Calculated properties

With an estimate of Ce³⁺'s light (PBEsol ΔSCF and a learned potential's force constants), we obtain for CaCs2H2Cl2 (space group I4/mmm) an estimated Stokes shift of Ce³⁺ of 0.38 eV and an estimated width of each of Ce³⁺'s two emission bands at 300 K of 316 meV.
Calculations on radium barium arsenide (RaBaAs) (space group R3m) with r2SCAN+rVV10 yield a formation energy of -1.00 eV per atom.
Calculations on lanthanum gallium nitride (La3GaN) (space group Imma) with r2SCAN meta-GGA yield a formation energy of -0.96 eV per atom.
With r2SCAN meta-GGA, we obtain for the (10-11) surface of Pa2AlC (space group P63/mmc) a surface energy of 1.16 J/m².
Calculations on the (101) surface of sodium tantalum nitride (Na5Ta12N20) (space group C2/m) with r2SCAN meta-GGA yield a surface energy of 1.03 J/m².
With r2SCAN meta-GGA, we obtain for a H_i center in Fe-Ni-Ga compound FeNi8Ga3 (space group P4/mmm) a binding energy of one added H atom of 0.35 eV, a volume that one added H atom takes up of 1.7 Å³, a change of the cell's net moment with one H atom added of -0.66 μB and a net moment lost on adding one H atom of 0.66 μB.
Calculations on the Mn-Co-Ir compound Mn2Co5Ir9 (space group P-6m2) with r2SCAN meta-GGA yield a formation energy of -0.03 eV per atom.
With RPBE, we obtain for the (001) surface of Fe-Au compound Fe7Au (space group P4/mmm) (slab: large) an adsorption energy of H by RPBE of -0.17 eV, an adsorption energy of N by RPBE of -0.68 eV and an adsorption energy of H less that of N by RPBE of 0.51 eV.
Calculations on W2Tl6TeO18 (space group P3) with r2SCAN+rVV10 yield a density of 9.39 g/cm³ and a cohesive energy of 4.46 eV/atom.
Calculations on lead lutetium bismuth telluride (PbLu6Bi9Te24) (space group Cm) with r2SCAN+rVV10 yield a density of 7.52 g/cm³, an energy above competing phases of 35 meV/atom, a cohesive energy of 3.56 eV/atom and a states at Fermi level of 0.18 per eV per atom.
Calculations on zinc vanadium oxide (Zn3V5O15) (space group P-1) with r2SCAN+U yield a density of 3.84 g/cm³ and an energy above competing phases of 41 meV/atom.
With HSE06+D3, we obtain for K4ZnAs2 (space group R-3m) a formation energy of -0.50 eV per atom.
Calculations on zinc-blende AlP (space group F-43m) with HSE06 hybrid DFT yield a calculated least direct gap of 4.16 eV, a density of 2.34 g/cm³ and an energy above competing phases of -567 meV/atom. In the lab, AlP (F-43m) shows a smallest direct gap of 3.62 eV (experimental value from Madelung's handbook) and a density of 2.4 g/cm³ (cubic, 300 K).
With r2SCAN meta-GGA, we obtain for the (0001) surface of C40 niobium disilicide (space group P6222) a surface energy of 2.39 J/m².
With r2SCAN meta-GGA, we obtain for erbium ruthenium gallium germanide (Er3Ru2GaGe2) (space group C2/m) a density of 9.77 g/cm³ and a states at Fermi level of 0.58 per eV per atom.
Calculations on the (130) surface of Rb2ZnO2 (space group Ibam) with r2SCAN+rVV10 yield a surface energy of 0.47 J/m².